Computed values

PdAu5 [P4/mmm] by LDA => atomic volume 16.2 Å3/atom
AgCuZnSiSe4 [I-4] by optPBE-vdW => atomic volume 23.8 Å3/atom
perfluoromethane phase II by rVV10 (remark: doubtful: two programs disagree under rVV10) => atomic volume 12.6 Å3/atom; vs experimental value: volume = 13.32 Å³/atom (diffraction)
Y2CI2 [P-3m1] by r²SCAN+D3(BJ) => atomic volume 27.0 Å3/atom
Al4Ir5Hf [P4/mmm], under uniaxial strain of +2.25% in the [001] direction by PET-OMat-S (machine-learned potential) => atomic volume 14.6 Å3/atom
elpasolite SmNaCs2Cl6 by PBEsol => atomic volume 31.0 Å3/atom
Y2C3N6 [C2/m] by HSE06 => atomic volume 12.7 Å3/atom
IrHfSr2O6 [C2/m] by r²SCAN => atomic volume 12.9 Å3/atom
PbGe3Si14C2 [Pm], -1% (100) biaxial strain by PET-MAD-S 1.6 (machine-learned potential) => atomic volume 19.2 Å3/atom
TaTi2C [P63/mmc], at 15 gigapascals by PBEsol => atomic volume 12.9 Å3/atom
Rh3PtCo4 [R3m], at 10 gigapascals by r²SCAN => atomic volume 12.3 Å3/atom
Co3Mn [P63/mmc], +1% (0001) biaxial strain by PBEsol => atomic volume 10.1 Å3/atom
Y3ScAl4 [Im-3m] by PET-OMAD-S (machine-learned potential) => atomic volume 21.7 Å3/atom
ilmenite-type ZnSnO3 [R-3] by PBEsol => atomic volume 11.5 Å3/atom
ZnLa2Si [P4/mmm] by r²SCAN => atomic volume 25.8 Å3/atom
ScGe2SbTe5 [P3m1] by optPBE-vdW => atomic volume 30.4 Å3/atom
CrVP [P-31m] by r²SCAN => atomic volume 14.2 Å3/atom
Cs2AgBiBr6 [Fm-3m], -1.2% biaxial strain in the (001) plane by PBEsol => atomic volume 34.5 Å3/atom
COSe [R3m] by PET-MAD-S 1.6+D3(BJ) (machine-learned potential) => atomic volume 24.1 Å3/atom
UCu2P2 [P-3m1], +2.25% biaxial strain in the (10-10) plane by SevenNet-l3i5 (machine-learned potential) => atomic volume 17.0 Å3/atom
Zn5Te2SSe2 [P1], P1 order with 50% unlike pairs by Stillinger-Weber (force field) => atomic volume 24.4 Å3/atom
ordered Cs0.5Rb0.5O [C2], ordered, space group C2, 62% unlike pairs by r²SCAN => atomic volume 24.3 Å3/atom
InCuMg5 [P4/mmm] by PBEsol => atomic volume 20.7 Å3/atom
ramsdellite titanium(IV) oxide, under uniaxial strain of +2.4% in the [001] direction by r²SCAN => atomic volume 11.5 Å3/atom; vs experimental value: unstrained TiO2 (Pnma): volume = 11.43 Å³/atom (diffraction)